Simulation summary

According to HSE06, tetragonal BiYO₂Te (I4mm) has a calculated bandgap energy of 1.65 eV.

At the LDA level, a free-standing 2D crystal of ZrTiSn₂Se₈ (on the lattice of ZrTiSn2S8) (remark: doubtful: the gap is so narrow that the bands may be crossed or inverted) shows a calculated bandgap energy of 0.13 eV.

At the LDA level, tetragonal ZrGeTe (P4/nmm) (-2.4% uniaxial strain along [001]) shows a calculated bandgap energy of 0.00 eV. Measurements on unstrained ZrGeTe (tetragonal ZrSiS-type (PbFCl-type), P4/nmm) find a band gap of 0 eV (metallic, no gap).

According to PBEsol, TaSbSe5 (I4mm) (at 20 GPa) (remark: doubtful) has a calculated bandgap energy of 0.00 eV.

According to HSE06@PBE, GeSnO4 (P-4m2) has a calculated bandgap energy of 2.30 eV.

According to PBE0@PBE, SnSi2 (Imm2) has a calculated bandgap energy of 1.42 eV.

At the LDA level, Mo4Se5Te3 (P3m1) shows a calculated bandgap energy of 0.40 eV.

According to rVV10, cubic CuSe (Fm-3m) has a calculated bandgap energy of 0.00 eV.